Computed values

Crystal, Space group, measured, Functional, Volume [Å³ per atom]
Sc2AsTe, P63/mmc, -, r²SCAN+rVV10, 22.6
Sc2InSe4, Cmcm, -, r²SCAN, 23.8
Ba7La6Mg16Au18Te13, P4/mmm, -, GGA-PBEsol, 25.9
W2O3, R-3c, -, r²SCAN+U, 12.4
GaBi, P4/nmm, -, r²SCAN+rVV10, 26.9
Cs16HgZn4P8, R-3m, -, HSE, 42.6
Tl2CaS2, R-3m, -, rev-vdW-DF2, 27.8
BeSiP2, Pmc2_1, -, r²SCAN, 16.7
KBaSr2Bi4O12, P1, -, r²SCAN, 15.6
o-P2O5, -, volume = 12.45 Å³/atom (diffraction), r²SCAN, 12.7
Ti5Re8Cu, P4/mmm, -, r²SCAN, 14.9
Ac2BeO4, Pnma, -, r²SCAN, 13.7
HgGaAlGeAs4, I-4, -, r²SCAN, 24.0
Cu4TiSe4, P-43m, -, HSE, 20.2
LiNb8O10, I41/amd, -, r²SCAN, 12.4
Ba3ScBi3, C2/m, -, r²SCAN, 43.9
PaSiTe, I4/mmm, -, r²SCAN+rVV10, 24.1
Sr4Hf2Ta9Fe10Sb11S4, I-4m2, -, r²SCAN, 19.6
Mg3Zn3Mn2Mo7ON14, P3m1, -, r²SCAN, 9.8
Hf2TiPt3Zn3, Cmcm, -, GGA-PBEsol, 16.2
wurtzite ZnSe, P63mc, volume = 22.39 Å³/atom (diffraction), r²SCAN+rVV10, 22.5
AsO2, Pnma, volume = 13.63 Å³/atom (diffraction), r²SCAN+rVV10, 13.4
Cd4SnGe2SiAs8, P2, -, r²SCAN+rVV10, 25.4
NiGe, Cmcm, NiGe (Pnma): volume = 13.40 Å³/atom (diffraction), r²SCAN, 13.0